Crystal  Space group  Case  experimental value  Method  Remark  Result
BaAg4Sb2  R-3m  -  -  PET-MAD-S 1.6 (machine-learned potential)  without LO-TO splitting  maximum zone-center phonon frequency (no LO-TO splitting) 132 cm-1
TiNiGe  P-62m  -  -  DFT-PBEsol  -  formation energy -0.72 eV/atom
MgMnMo2O8  P2  +0.5% biaxial strain in the (010) plane  -  DFT-r2SCAN  -  magnetization M 0.42 μB per atom
beta-acetonitrile (C2H3N)  -  -  volume 10.74 Å³/atom (206 K, diffraction)  rVV10  -  mean atomic volume 9.4 Å^3/atom
Y3CuSnSe7  P63  on the lattice of La3CuSnSe7  -  DFT-r2SCAN  -  mean nearest-neighbour distance 2.577 Å; Y-site bond length averaged over the 9 nearest neighbours 3.193 Å
C6NH6Br3  P2_1/m  -  -  vdW-DF-cx  doubtful  electron effective mass m* 2.76 m_e
InGa3PAs3  Pmm2  -  -  DFT-PBEsol  -  calculated minimum direct band gap 0.287 eV
Ti4AlC2Se  P-6m2  -  -  GAM  -  formation energy -0.42 eV/atom